With PBE, we obtain for Sr2MgB2O6 in C2/m a computed maximum bandgap in the neighbourhood of the Fermi energy of 4.589 eV and a computed highest occupied to lowest unoccupied eigenvalue gap of 4.589 eV. In the lab, Sr2MgB2O6 (C2/m) shows an optical gap of 7.21 eV (single crystal, UV cut-off edge in transmission).
With PBE, we obtain for a two-dimensional crystal of ordered Ge0.5Si0.5CrSe3 a computed maximum bandgap in the neighbourhood of the Fermi energy of 0.937 eV and a computed highest occupied to lowest unoccupied eigenvalue gap of 0.937 eV.
With RPBE, we obtain for NaYS2 in R-3m a computed maximum bandgap in the neighbourhood of the Fermi energy of 2.397 eV and a computed highest occupied to lowest unoccupied eigenvalue gap of 2.397 eV. Experimentally, NaYS2 (R-3m) has an optical gap of 4.01 eV (at room temperature, from photoluminescence excitation spectra, on an Eu-doped single crystal).
With r2SCANh, we obtain for a niobium-for-zirconium substitution (NbZr) in ZrSe2 in P2_1/c (x_Nb = 6.25%) a computed maximum bandgap in the neighbourhood of the Fermi energy of 1.065 eV, a computed highest occupied to lowest unoccupied eigenvalue gap of 1.065 eV, a net spin magnetization integrated over the cell of 1 Bohr magnetons and a maximum atom-resolved spin moment of 0.902 Bohr magnetons. As measured, undoped ZrSe2 (1T, P-3m1) has a band gap of 1.1 eV.
Calculations on ordered AlP0.5As0.5 in P3m1 with PBEsol yield a computed maximum bandgap in the neighbourhood of the Fermi energy of 1.621 eV and a computed highest occupied to lowest unoccupied eigenvalue gap of 1.621 eV.
Calculations on a neutral fluorine interstitial (F(i)) in rock-salt PbSe (32-atom supercell) with r²SCAN yield a computed maximum bandgap in the neighbourhood of the Fermi energy of 0.721 eV and a computed highest occupied to lowest unoccupied eigenvalue gap of 0.000 eV. Experimentally, undoped PbSe (halite, Fm-3m) has a band gap of 0.27 eV.
Calculations on LiH2N in C2 with HSE06 yield a computed maximum bandgap in the neighbourhood of the Fermi energy of 4.732 eV and a computed highest occupied to lowest unoccupied eigenvalue gap of 4.732 eV.
With HSE03, we obtain for a boron-for-silicon substitution (BSi) in ordered Si0.25Ge0.75O2 in C2 (substituted fraction x = 1/4) a computed maximum bandgap in the neighbourhood of the Fermi energy of 3.997 eV, a computed highest occupied to lowest unoccupied eigenvalue gap of 1.130 eV, a net spin magnetization integrated over the cell of 1 Bohr magnetons and a maximum atom-resolved spin moment of 0.274 Bohr magnetons.
Calculations on C substituting for N (next to 1 Ge and 2 Si) in GeSi5N8 in I-4 (6.25% C) with PBE0@PBE (remark: doubtful) yield a computed maximum bandgap in the neighbourhood of the Fermi energy of 2.976 eV.
With HSE06@PBE, we obtain for ordered InTe0.5Se0.25S0.25 in P3m1 a computed maximum bandgap in the neighbourhood of the Fermi energy of 0.688 eV and a computed highest occupied to lowest unoccupied eigenvalue gap of 0.688 eV.
Calculations on FeBi2ScO6 in R3 with HSEsol (remark: not the ground state) yield a computed maximum bandgap in the neighbourhood of the Fermi energy of 3.518 eV, a computed highest occupied to lowest unoccupied eigenvalue gap of 3.518 eV and a maximum atom-resolved spin moment of 3.983 Bohr magnetons.
Calculations on a neutral sulfur antisite on the tellurium site (STe) in a sheet of WSTe (36-atom supercell) with HSE06@PBE yield a computed maximum bandgap in the neighbourhood of the Fermi energy of 1.691 eV and a computed highest occupied to lowest unoccupied eigenvalue gap of 1.691 eV.
With SCAN, we obtain for PbS in P6_3mc a computed maximum bandgap in the neighbourhood of the Fermi energy of 0.566 eV and a computed highest occupied to lowest unoccupied eigenvalue gap of 0.566 eV. In the lab, PbS (phase not stated) shows a band gap of 0.4 eV (195 K).
Calculations on a neutral germanium antisite on the silicon site (GeSi) (site 3 of 4) in ordered Ge0.3Si0.7 in C2 (30-atom supercell) with HSE06@PBE yield a computed maximum bandgap in the neighbourhood of the Fermi energy of 1.095 eV and a computed highest occupied to lowest unoccupied eigenvalue gap of 1.095 eV. In experiments on Ge0.3Si0.7 (alloy, amorphous), the optical gap is 1.5 eV (film, hydrogenated (a-SiGe:H), Tauc plot).
With revPBE, we obtain for monoclinic HfO2 a computed maximum bandgap in the neighbourhood of the Fermi energy of 4.012 eV and a computed highest occupied to lowest unoccupied eigenvalue gap of 4.012 eV. Experiment gives it a band gap of 5.7 eV (monoclinic).
Calculations on Ge4AlSi27 in P1 with r²SCAN yield a computed maximum bandgap in the neighbourhood of the Fermi energy of 0.684 eV and a computed highest occupied to lowest unoccupied eigenvalue gap of 0.000 eV.
With PBE, we obtain for an antimony-for-silicon substitution (SbSi) in Cs2SiF6 in Fm-3m (substituted fraction x = 1/4) (remark: doubtful) a computed maximum bandgap in the neighbourhood of the Fermi energy of 3.870 eV.
With PBEsol+D3(BJ), we obtain for neutral interstitial oxygen (O(i)) in ordered Ge0.5Si0.5O2 in P2_1 (24-atom supercell) a computed maximum bandgap in the neighbourhood of the Fermi energy of 3.384 eV and a computed highest occupied to lowest unoccupied eigenvalue gap of 3.384 eV.
With PBEsol, we obtain for a neutral aluminum antisite on the antimony site (AlSb) (site 1 of 6) in Al5GaSb6 in P3m1 (48-atom supercell) a computed maximum bandgap in the neighbourhood of the Fermi energy of 0.334 eV and a computed highest occupied to lowest unoccupied eigenvalue gap of 0.000 eV.
Calculations on Zr3SiO8 in Cmmm with WC yield a computed maximum bandgap in the neighbourhood of the Fermi energy of 2.314 eV and a computed highest occupied to lowest unoccupied eigenvalue gap of 2.314 eV.
With HSE06+D3(BJ), we obtain for a cadmium-for-indium substitution (CdIn) in ordered In0.25Ga0.75Se in P3m1 (substituted fraction x = 1/4) a computed maximum bandgap in the neighbourhood of the Fermi energy of 1.188 eV and a computed highest occupied to lowest unoccupied eigenvalue gap of 0.000 eV.
With RPBE, we obtain for a neutral O vacancy (next to 1 W) in WO3 in P4/nmm (32-atom cell) a computed maximum bandgap in the neighbourhood of the Fermi energy of 0.818 eV and a computed highest occupied to lowest unoccupied eigenvalue gap of 0.000 eV. As measured, undoped WO3 (phase not stated) has a band gap of 2.7 eV (indirect, approximate).
Calculations on an arsenic-for-tellurium substitution (AsTe) (site 1 of 3) in ordered WSe0.5Te1.5 in P3m1 (x_As = 8.33%) with r2SCANh yield a computed maximum bandgap in the neighbourhood of the Fermi energy of 0.556 eV and a computed highest occupied to lowest unoccupied eigenvalue gap of 0.000 eV.
Calculations on SnTiMn2O6 in R3 with HSE06 yield a computed maximum bandgap in the neighbourhood of the Fermi energy of 2.826 eV, a computed highest occupied to lowest unoccupied eigenvalue gap of 2.826 eV and a maximum atom-resolved spin moment of 4.237 Bohr magnetons.
Calculations on a hafnium-for-germanium substitution (HfGe) in tetragonal GeO2 (substituted fraction x = 1/8) with HSE06@PBE yield a computed maximum bandgap in the neighbourhood of the Fermi energy of 3.505 eV and a computed highest occupied to lowest unoccupied eigenvalue gap of 3.505 eV. As measured, undoped GeO2 (rutile, P42/mnm) has a band gap of 4.68 eV (10 K, optical absorption).
With revTPSS, we obtain for neutral interstitial tin (Sn(i)) in SnTiPb2O6 in I4mm (30-atom supercell) a computed maximum bandgap in the neighbourhood of the Fermi energy of 0.281 eV and a computed highest occupied to lowest unoccupied eigenvalue gap of 0.000 eV.
Calculations on a two-dimensional crystal of ordered Sb2S1.5Se0.5Te with PBEsol+D3 yield a computed maximum bandgap in the neighbourhood of the Fermi energy of 0.648 eV and a computed highest occupied to lowest unoccupied eigenvalue gap of 0.648 eV.
Calculations on a neutral germanium vacancy (VGe) (4-fold site) in ordered Ge1.5Si1.5N4 in Imm2 (28-atom supercell) with r2SCAN+rVV10 (remark: doubtful: the cell, or its vacuum, may be too small for this result) yield a computed maximum bandgap in the neighbourhood of the Fermi energy of 1.571 eV and a computed highest occupied to lowest unoccupied eigenvalue gap of 0.000 eV.
Calculations on a neutral cadmium vacancy (VCd) in ZnCdMgTe3 in P3m1 (24-atom supercell) with LDA yield a computed maximum bandgap in the neighbourhood of the Fermi energy of 1.142 eV and a computed highest occupied to lowest unoccupied eigenvalue gap of 0.000 eV.
With HSE06, we obtain for a neutral hafnium vacancy (VHf) (site 1 of 2) in ordered Hf0.5Zr0.25Ti0.25O2 in Pm (24-atom supercell) a computed maximum bandgap in the neighbourhood of the Fermi energy of 2.154 eV, a computed highest occupied to lowest unoccupied eigenvalue gap of 0.390 eV, a net spin magnetization integrated over the cell of 4 Bohr magnetons and a maximum atom-resolved spin moment of 0.825 Bohr magnetons.
With PBE, we obtain for a neutral Se vacancy in Tl3AsSe3 in R3m (28-atom cell) a computed maximum bandgap in the neighbourhood of the Fermi energy of 0.415 eV and a computed highest occupied to lowest unoccupied eigenvalue gap of 0.415 eV. As measured, undoped Tl3AsSe3 (R3m) has a band gap of 1.3 eV.
With HSE06+D3(BJ), we obtain for chalcopyrite MgSiAs2 a computed maximum bandgap in the neighbourhood of the Fermi energy of 1.840 eV and a computed highest occupied to lowest unoccupied eigenvalue gap of 1.840 eV. Experimentally, it has a band gap of 1.83 eV.